Measurements on GaAs (F-43m) find a highest zone-centre phonon of 269 cm⁻¹ (far-infrared ellipsometry). Calculations on zinc-blende GaAs in F-43m with vdW-DF3-opt1 (remark: without LO-TO splitting) yield a top optical phonon of 262 cm-1. With PET-OMat-S (machine-learned potential), we obtain for NaLiSe in P4/nmm (remark: without LO-TO splitting) a top optical phonon of 391 cm-1. Calculations on TlGeGaF6 in P3 (using the TlSnGaF6 cell parameters) with GGA-PBEsol (remark: without LO-TO splitting) yield a top optical phonon of 520 cm-1. With r²SCAN, we obtain for Co2Ni2GePb in P4mm (remark: without LO-TO splitting) a top optical phonon of 297 cm-1. Experiment gives unstrained ScVO4 (I41/a) a highest zone-centre phonon of 826.1 cm⁻¹ (powder, Raman). Calculations on ScVO4 (scandium vanadate) in P2/c (-2.4% strain applied along the [010] axis) with GGA-PBEsol (remark: without LO-TO splitting) yield a top optical phonon of 849 cm-1. With HSE, we obtain for MnP-type platinum silicide (-1.5% (100) biaxial strain) (remark: without LO-TO splitting) a top optical phonon of 426 cm-1. With HSE, we obtain for MoSi2-type Ti2Pd in I4/mmm (+1.5% biaxial strain parallel to (110), zero out-of-plane strain) (remark: without LO-TO splitting) a top optical phonon of 311 cm-1. Calculations on IrSiSe in P21/c with PET-MAD-S 1.6 (machine-learned potential) (remark: without LO-TO splitting) yield a top optical phonon of 480 cm-1. Calculations on Ga3Al2N3P2 in R3m (using the Ga3Al2N3As2 cell parameters) with PET-OMAD-S (machine-learned potential) (remark: without LO-TO splitting) yield a top optical phonon of 662 cm-1. With r²SCAN, we obtain for InB3P3As in P3m1 (remark: without LO-TO splitting) a top optical phonon of 774 cm-1. Calculations on Mg4S2SeTe in Amm2 with HSE (remark: without LO-TO splitting) yield a top optical phonon of 333 cm-1. Calculations on CsRbV2N4 in F-43m with HSE (remark: without LO-TO splitting) yield a top optical phonon of 1094 cm-1. With GGA-PBEsol, we obtain for MgIn2ZrN4 in I-42m (remark: without LO-TO splitting) a top optical phonon of 681 cm-1. Calculations on TaPtCuAl in F-43m with MACE-MPA-0 (machine-learned potential) (remark: without LO-TO splitting) yield a top optical phonon of 258 cm-1. Calculations on Sc3SnO in Pm-3m with GGA-PBEsol (remark: without LO-TO splitting) yield a top optical phonon of 455 cm-1. Calculations on Cd2HgSe3 in Cc (+1.5% (001) biaxial strain) with Stillinger-Weber (force field) (remark: without LO-TO splitting) yield a top optical phonon of 246 cm-1.